Pb2La5O12 [No. 12] by r2SCAN+rVV10 => volume 16.3 Å³/atom
Fe2Se3O12 [No. 14] by HSE (remark: not the ground state) => calculated band gap 3.78 eV
Au2PdNi3Ta2 [No. 72], Ibam-type order, 25% pairs of dissimilar atoms by r²SCAN => volume 14.2 Å³/atom
Ag2MoTe4 [I-42m] by rev-vdW-DF2 => mean distance to the nearest neighbour 2.655 Å, lattice constant a 6.112 Å, lattice constant c 11.47 Å, mean distance from the Ag site to its 6 nearest neighbours 2.854 Å
β-Li3TaO4 [C2/c], +1% uniaxial strain along [001] by HSE => lattice constant a 8.481 Å, lattice constant b 8.463 Å, lattice constant c 9.367 Å, density 5.897 g/cm³, mean distance to the nearest neighbour 1.980 Å, shortest distance from O to its first shell of neighbours 1.880 Å; vs experiment: Li3TaO4 (C2/c): a = 8.508, b = 8.516, c = 9.338 Å (diffraction, on the paper's own axes)
Fe2Ni3Co [No. 156] by r²SCAN (remark: doubtful: it includes the strain energy of another functional's geometry) => formation energy 0.02 eV/atom
Rb2CaF2I2 [I4/mmm] by SevenNet-0 (machine-learned potential) => bulk modulus 16 GPa
CdCu2SiSSe3 [No. 8] by PBEsol+SOC => calculated smallest direct gap 0.453 eV
V2Hf3O10 [No. 166] by GGA-PBEsol => density of states within about 0.4 eV of the Fermi level 0.303 states/eV per atom, spin polarisation near the Fermi level 99.96 %, largest spin moment on one atom 0.895 μB
fergusonite NbLuO4, [010] axis strained uniaxially by +1% by HSE => longest distance from O to its first shell of neighbours 1.912 Å, mean transverse strain -0.194 %
C10H8Cl2CuI2N2 [No. 2], [100] axis strained uniaxially by +1.5% by r2SCAN+D3(BJ) (remark: doubtful) => mean electron effective mass 3.38 m_e
Mg2Ge3ZnS6 [No. 10] by r²SCAN => volume 18.3 Å³/atom
CsFeF6 [R-3m] by r2SCAN+SOC => largest spin moment on one atom 2.510 μB, largest orbital moment on one atom, in size 0.002 μB
RhCuTi4 [No. 123] by SevenNet-0 (machine-learned potential) => volume 15.6 Å³/atom
Pb5SrSe6 [No. 12] by MGGAC => calculated band gap 1.42 eV
AlIrZrCa [No. 216] by WC => Poisson's ratio (Hill average) 0.323, longitudinal speed of sound in a polycrystal 4.882 km/s, transverse speed of sound in a polycrystal 2.494 km/s, elastic Debye temperature 318.4 K